DFT results

According to PET-OMAD-S (machine-learned potential), MgCuP (space group P63mc) (remark: doubtful: it relaxed to a cell whose proportions differ from the given one's by over 8%) has a GH of 31.95 GPa, a polycrystalline Young's modulus (Hill) of 85.43 GPa, an energy per atom referenced to the F-43m structure of -55.34 meV atom⁻¹, a Poisson's ratio (Hill) of 0.337, a longitudinal wave velocity of the polycrystalline aggregate of 5.485 km s⁻¹ and a S-wave velocity of the polycrystalline material of 2.721 km s⁻¹.

At the MS-PBEl level, gahnite (ZnAl2O4) shows a calculated min. direct gap of 4.286 eV.

In the lab, ScSi2 (P6/mmm) shows a volume of 15.02 Å³/atom (diffraction). According to r²SCAN, ScSi2 (space group Cmcm) has a mean atomic volume of 16.8 A^3/atom.

At the HISS level, Hf4CoP (space group I422) shows a calculated energy gap of 0.00 eV.

According to PET-OMat-S (machine-learned potential), SrIr2In2 (space group I4/mmm) has an elastic stiffness coefficient c44 of 21.59 GPa, a Poisson's ratio (Hill) of 0.383, a longitudinal wave velocity of the polycrystalline aggregate of 3.559 km s⁻¹, a S-wave velocity of the polycrystalline material of 1.553 km s⁻¹ and a θD^el of 183.6 K.

At the PET-OMAD-S (machine-learned potential) level, NbSi (space group Pnma) shows a mean atomic volume of 15.1 A^3/atom.

At the PBEsol level, Al4AsS3 (space group I4/mmm) shows a ΔEf of -0.57 eV/atom.

At the r²SCAN level, Mg3Sc2Os (space group P4/mmm) shows a density of states within about 0.2 eV of the Fermi energy of 0.374 states/eV per atom.

At the HSE06 level, Ti2Cu3Ga (space group R-3m) shows a magnetic moment per atom of 0.54 μ_B/atom.

According to PBEsol, IrPdMg2 (space group Fm-3m) has an electron-phonon coupling constant λ of 0.122 and an electron mean free path λ (300 K) of 32.31 nm.

At the PBEsol+SOC level, WAg2 (space group Immm) shows a density of states within about 0.2 eV of the Fermi energy of 1.054 states/eV per atom.

At the PET-OMat-S (machine-learned potential) level, Gd2Si2O7 (space group C2/m) (P = 10 GPa) shows a lowest optical phonon frequency at Γ (imaginary shown as negative) of 69.36 1/cm.